We ran HSEsol on calcium silicon nitride (CaSiN$_{2}$) (Pbca) and found that its enthalpy of formation is -1.4 eV atom⁻¹.
We ran r²SCAN+D3 on post-perovskite CaPtO$_{3}$ and found that its enthalpy of formation is -1.8 eV atom⁻¹.
When L21 Ni$_{2}$NbSn is calculated with HSE06+D3, the enthalpy of formation is -0.4 eV atom⁻¹.
When BaGd$_{2}$ZnO$_{5}$ (Pnma) is calculated with DFT-LDA, the enthalpy of formation is -3.2 eV atom⁻¹.
Experimentally, NbMn2 (P63/mmc) has a formation enthalpy of -45.04 kJ/mol (C14 Laves, MgZn2-type, 298 K, drop isoperibolic calorimetry in Ni bath). We ran optB86b-vdW on C14 NbMn$_{2}$ and found that its enthalpy of formation is -0.2 eV atom⁻¹.
We ran PBE+D3 on Ce$_{3}$Pd$_{3}$Bi$_{4}$ (I$\bar{4}$3d) and found that its enthalpy of formation is -0.8 eV atom⁻¹.
When CuSe$_{3}$Br (Pmna) is calculated with r²SCAN, the enthalpy of formation is -0.2 eV atom⁻¹.
When Sb2Te3 (R-3m) is measured, the formation enthalpy is -13.9 kcal/mol, or -0.121 eV/atom (298 K, EMF). When rhombohedral Sb2Te3 (R-3m) is calculated with MS2, the enthalpy of formation is -0.1 eV atom⁻¹.